Calculated properties

According to DFT (r2SCAN), the (10-11) surface plane of MnOs₃ (space group #194) has a work function Φ of 4.56 eV.
According to r2SCAN+rVV10, the (010) surface plane of Rb₂HfS₄ (space group #61) has an E_surf of 0.32 J m⁻².
According to DFT (r2SCAN), BaSrDy₄O₈ (space group #26) has a shear modulus G of 66 GPa and a modulus of elasticity in tension of 170 GPa.
According to hybrid DFT (HSE06), Na₂GeS₃ (space group #14) has a κL along a at room temperature (HSE06, BTE) of 0.82 W/(m K), a bb component of the lattice thermal conductivity tensor at room temperature (BTE with HSE06 force constants) of 0.64 W/(m K), a κL,c (300 K, BTE, HSE06) of 1.01 W/(m K), a thermal-conductivity-weighted median phonon mean free path at room temperature from HSE06 BTE calculations of 11.4 nm, a directionally averaged lattice thermal conductivity κL of the isotopically pure crystal at room temperature from the HSE06 phonon BTE of 0.84 W/(m K) and a proportion of heat-carrying phonon scattering due to 4-phonon interactions at room temperature (Peierls-Boltzmann equation, HSE06 hybrid functional) of 16.8 %.
According to DFT (r2SCAN), Ca2FeTaO6 (space group P21/m) (remark: without scattering by spins) has a κL along a at room temperature (BTE, r2SCAN) of 3.96 W/(m K), a lattice thermal conductivity along the b axis at room temperature (BTE, r2SCAN) of 4.68 W/(m K), a phonon thermal conductivity along the c axis at room temperature from r2SCAN Boltzmann transport calculations of 3.49 W/(m K), a mean κ_lat at room temperature with no phonon–isotope scattering (r2SCAN phonon BTE) of 4.05 W/(m K) and a κL along the highest-κ direction at room temperature (r2SCAN, BTE) of 4.68 W/(m K).
At the hybrid DFT (HSE06) level, Ni₂FeSbO₆ (space group #146) shows an atomic volume of 10.4 Å3/atom.
According to DFT (r2SCAN), CrTaO₄ (space group #109) (remark: the magnetic order is undecided) has a largest local moment of 2.42 Bohr magnetons, a volume magnetization μ0M of 0.54 T and an E(lowest non-FM order) − E(FM) of -3 meV per magnetic atom.
According to Boltzmann equation in the hybrid HSE06, crednerite CuMnO₂ (remark: without scattering by spins) has a HSE06 anisotropy ratio (max/min) of the lattice thermal conductivity at room temperature of 3.43, a κL along the lowest-κL direction (HSE06, 300 K) of 9.65 W/(m K) and an average lattice thermal conductivity at room temperature from the Boltzmann transport equation (HSE06) of 24.74 W/(m K).
According to DFT (r2SCAN), PbTi₂O₆ (space group #12) has a bulk modulus B0 of 160 GPa.
According to r2SCAN+rVV10, rock-salt YTe has an atomic volume of 29.0 Å3/atom. When it is measured, the volume is 28.30 Å³/atom (diffraction).
According to hybrid DFT (HSE06), wurtzite-derived Mg₂SbN₃ (space group #36) (temperature: 300) has a maximum directional lattice thermal conductivity κ_lat at room temperature (BTE with HSE06 force constants) of 48.16 W/(m K), a directionally averaged lattice thermal conductivity κL of the isotopically pure crystal at room temperature from the HSE06 phonon BTE of 43.17 W/(m K), a proportion of heat-carrying phonon scattering due to 4-phonon interactions at room temperature (Peierls-Boltzmann equation, HSE06 hybrid functional) of 2.3 %, a thermal-conductivity-weighted median phonon mean free path at room temperature from HSE06 BTE calculations of 295.2 nm, a κL along a at room temperature (HSE06, BTE) of 38.06 W/(m K) and a bb component of the lattice thermal conductivity tensor at room temperature (BTE with HSE06 force constants) of 38.87 W/(m K).
According to DFT (r2SCAN), Ta5GeB2 (space group I4/mcm) has a ΔEf of -0.66 eV atom⁻¹.
According to HSE06 with spin-orbit coupling where it matters, over all directions, Ba₂HoTaO₆ (space group #87) (remark: without spin-orbit coupling) has a me* of 0.64 m₀.
At the Boltzmann equation in r2SCAN, with W's mass set to 127.6 level, In₆WO₁₂ (space group #148) (temperature: 300, mass of: W, mass: 127.6) shows a relative coherence contribution to the lattice thermal conductivity at room temperature (BTE, r2SCAN, one element's mass changed) of 20.00 %, a relative weight of four-phonon processes in the scattering of heat-conducting phonons at room temperature after changing the mass of one atomic species (r2SCAN Boltzmann transport) of 7.0 %, a Λ50 at room temperature (phonon BTE, r2SCAN, mass of one element changed) of 38.2 nm, a κph,a (300 K, r2SCAN BTE, modified mass for one atomic species) of 3.08 W/(m K), a κL along b at room temperature (r2SCAN, phonon BTE, modified mass for one element) of 3.08 W/(m K) and a r²SCAN Boltzmann transport lattice thermal conductivity κ_lat along c at room temperature with an artificial mass for one element of 4.06 W/(m K).
At the DFT (r2SCAN) level, Zr₂NiGa₃ (space group #8) shows a line resistivity at 8 nm linewidth and 300 K (square cross-section, r2SCAN) of 56.4 μΩ-cm.
According to DFT (r2SCAN), LaAu₂Zn₃ (space group #191) has a net magnetization of 0.00 μB per atom.